Calculated properties

When orthorhombic Ti₂₄Li₁₁N₃₆ (space group Pmmm) is calculated with r²SCAN, the cell volume per atom is 9.4 Å3/atom. In the lab, MoGe2 (Pnma) shows a volume of 15.65 Å³/atom (diffraction). When β-MoGe2 (space group I4/mmm) is calculated with r²SCAN, the cell volume per atom is 15.0 Å3/atom. We ran r²SCAN on orthorhombic Rh₄Rb₂SiAs₃ (space group Amm2) and found that its cell volume per atom is 22.7 Å3/atom. When trigonal Ni₃₃Cs₂Ge₁₅ (space group P-3m1) is calculated with r²SCAN+rVV10, the cell volume per atom is 14.7 Å3/atom. When triclinic In₆TlO₉F₃ (space group P1) is calculated with r²SCAN, the cell volume per atom is 12.9 Å3/atom. We ran r²SCAN+rVV10 on ZnInGa2As3Te (space group Pc) and found that its cell volume per atom is 25.2 Å3/atom. We ran HSE06 on trigonal Be₈Ag₄Si₃O₁₆ (space group P-3m1) and found that its cell volume per atom is 8.8 Å3/atom. We ran r²SCAN+rVV10 on monoclinic V₂Nb₄CrSiO₂₀ (space group Pm) and found that its cell volume per atom is 15.9 Å3/atom. We ran r²SCAN+rVV10 on Al4AsP3 (space group P3m1) and found that its cell volume per atom is 20.9 Å3/atom. When Zr5Si3 (P63/mcm) is measured, the volume is 18.71 Å³/atom (diffraction). When tetragonal Zr₅Si₃ (space group I4/mcm) is calculated with r²SCAN, the cell volume per atom is 19.0 Å3/atom. When cubic LaNaCs₂I₆ (space group Fm-3m) is calculated with HSE06, the cell volume per atom is 49.9 Å3/atom. When rhombohedral W₂VTiC₄ (space group R-3m) is calculated with r²SCAN, the cell volume per atom is 10.0 Å3/atom. When cubic TaIrBa₂O₆ (space group Fm-3m) is calculated with r²SCAN, the cell volume per atom is 13.4 Å3/atom. We ran r²SCAN on monoclinic GaSc₂ZnCuO₆ (space group P2/m) and found that its cell volume per atom is 11.8 Å3/atom. We ran HSE06 on monoclinic SrAs₂O₄ (space group P2₁/c) and found that its cell volume per atom is 16.4 Å3/atom. We ran r²SCAN+U on orthorhombic V₂PbCaO₈ (space group Pnnm) and found that its cell volume per atom is 14.7 Å3/atom. We ran rev-vdW-DF2 on CsCuS (space group Cmcm) and found that its cell volume per atom is 33.1 Å3/atom. When monoclinic Ir₄Sc₁₆Ba₁₅O₄₅ (space group C2/m) is calculated with HSEsol, the cell volume per atom is 13.7 Å3/atom. We ran r²SCAN on orthorhombic In₅TiHf (space group Cmmm) and found that its cell volume per atom is 22.4 Å3/atom. We ran r²SCAN on rhombohedral TaDyCa₂O₆ (space group R3) and found that its cell volume per atom is 13.7 Å3/atom. When triclinic TcAl₇Ag₇HF₃₂ (space group P1) is calculated with r²SCAN, the cell volume per atom is 12.6 Å3/atom. When KNbO2 (space group P63/mmc) is calculated with r²SCAN, the cell volume per atom is 12.8 Å3/atom. When tetragonal Nb₂SiBAs₂ (space group P-4m2) is calculated with r²SCAN, the cell volume per atom is 14.8 Å3/atom. When orthorhombic Ti₄GaGe₂SbO₁₆ (space group Pmma) is calculated with r²SCAN+rVV10, the cell volume per atom is 10.3 Å3/atom. When Ni2RuRe3O11F (space group Pmma) is calculated with r²SCAN, the cell volume per atom is 10.7 Å3/atom. Measurements on Lu2CaO4 (Pnma) find a volume of 13.29 Å³/atom (diffraction). When orthorhombic Lu₂CaO₄ (space group Cmcm) is calculated with r²SCAN, the cell volume per atom is 13.3 Å3/atom. We ran r²SCAN on hexagonal AmY₇B₁₆ (space group P6/mmm) and found that its cell volume per atom is 12.2 Å3/atom. We ran r²SCAN on rhombohedral ZrIn₄Lu₁₅N₂₀ (space group R3m) and found that its cell volume per atom is 13.1 Å3/atom. Experimentally, VTa2O6 (P42/mnm) has a volume of 11.05 Å³/atom (diffraction). We ran HSE06 on trirutile VTa₂O₆ and found that its cell volume per atom is 11.6 Å3/atom. When CuBS2 (space group I-42d) is calculated with r²SCAN, the cell volume per atom is 14.1 Å3/atom. When hexagonal ZrCr₄N₅ (space group P6₃/mmc) is calculated with r²SCAN, the cell volume per atom is 9.5 Å3/atom. When monoclinic PtNi₂Co₃ (space group C2) is calculated with r²SCAN, the cell volume per atom is 11.6 Å3/atom.